{"compound": "In2PTe", "space_group": "P4/mmm", "method": "TM", "volume [Å³/atom]": 25}
{"compound": "ZrTiCu2Si4", "space_group": "P4mm", "method": "BLYP", "volume [Å³/atom]": 16}
{"compound": "MoPt2Au2", "space_group": "P-3m1", "method": "PBEsol", "volume [Å³/atom]": 16}
{"compound": "Ba2AuAs", "space_group": "Fm-3m", "method": "MACE-MPA-0 (machine-learned potential)", "volume [Å³/atom]": 33}
{"compound": "HgGaSSe", "space_group": "R3m", "method": "rVV10", "volume [Å³/atom]": 25}
{"compound": "CaRhNiGa2", "space_group": "I-4m2", "method": "PBEsol", "volume [Å³/atom]": 17}
{"compound": "tantalum monophosphide (TaP)", "space_group": "Pnma", "method": "PET-MAD-S 1.6 (machine-learned potential)", "volume [Å³/atom]": 16}
{"compound": "CaMgSe2", "space_group": "Cmcm", "method": "r2SCAN", "volume [Å³/atom]": 25}
{"compound": "IrRu3", "space_group": "P63/mmc", "method": "r2SCAN", "volume [Å³/atom]": 14}
{"compound": "WNb2", "space_group": "P-1", "method": "PBEsol", "volume [Å³/atom]": 17}
{"compound": "HfZr2Pd", "space_group": "P4/mmm", "method": "HISS", "volume [Å³/atom]": 21}
{"compound": "KLaIn2I5Cl", "space_group": "P1", "method": "r2SCAN", "volume [Å³/atom]": 47}
{"compound": "δ-titanium(III) nitride", "system": "+0.5% equibiaxial strain in (001)", "method": "r2SCAN", "volume [Å³/atom]": 10, "measured": "unstrained TiN (Fm-3m): volume = 9.51 Å³/atom (diffraction)"}
{"compound": "NiCoS2", "space_group": "R-3m", "method": "AM05", "volume [Å³/atom]": 15}
{"compound": "ordered Rb2Se0.5Te0.5", "space_group": "R-3m", "system": "-2.4% equibiaxial strain in (11-20)", "method": "vdW-DF3-opt1", "volume [Å³/atom]": 44}
{"compound": "moganite (SiO2)", "space_group": "C2/c", "system": "+3% biaxial strain in the (100) plane", "method": "PBEsol", "volume [Å³/atom]": 14, "measured": "unstrained SiO2 (C2/c): volume = 12.67 Å³/atom (298 K, diffraction)"}
{"compound": "ordered HgSe0.5Te0.5", "space_group": "Pmc21", "method": "PET-OMat-S (machine-learned potential)", "volume [Å³/atom]": 34}
{"compound": "MoPt4", "space_group": "I4/m", "method": "r²SCAN+rVV10", "volume [Å³/atom]": 15}
{"compound": "CuNiSn4", "space_group": "P4/mmm", "method": "r2SCAN", "volume [Å³/atom]": 21}
{"compound": "Rb2H2Te", "space_group": "C2/c", "system": "-0.8% equibiaxial strain in (100)", "method": "PBEsol", "volume [Å³/atom]": 30}
{"compound": "TiNb", "space_group": "Fd-3m", "method": "PBEsol", "volume [Å³/atom]": 17}
{"compound": "Au2CdSnSeSTe2", "space_group": "Cm", "method": "PBEsol", "volume [Å³/atom]": 28}
{"compound": "WMoCrC3", "space_group": "P-6", "method": "PBEsol", "volume [Å³/atom]": 10}
{"compound": "YHfB4", "space_group": "P6/mmm", "system": "2:2 superlattice", "method": "WC", "volume [Å³/atom]": 11}
{"compound": "BaCa2I6", "space_group": "P-31m", "method": "PBEsol", "volume [Å³/atom]": 44}
{"compound": "CsKRb2Mg4Sb4", "space_group": "I4mm", "method": "HSE06", "volume [Å³/atom]": 34}
{"compound": "boron monophosphide (BP)", "space_group": "P-6m2", "system": "uniaxial strain ε = -1% along [1-100]", "method": "rVV10", "volume [Å³/atom]": 16, "measured": "unstrained BP (F-43m): volume = 11.77 Å³/atom (diffraction)"}
{"compound": "Ta3IrNi2", "space_group": "P4/mmm", "method": "SOGGA", "volume [Å³/atom]": 14}
{"compound": "InGaSb2", "space_group": "P3m1", "method": "PET-OMAD-S (machine-learned potential)", "volume [Å³/atom]": 32}
{"compound": "ScTiAuGa", "space_group": "P4mm", "method": "LDA", "volume [Å³/atom]": 16}
{"compound": "half-Heusler LiCdSb", "method": "PBEsol", "volume [Å³/atom]": 24}
{"compound": "SrAgIn", "space_group": "Imm2", "system": "-2.25% equibiaxial strain in (001)", "method": "HSE12s", "volume [Å³/atom]": 28}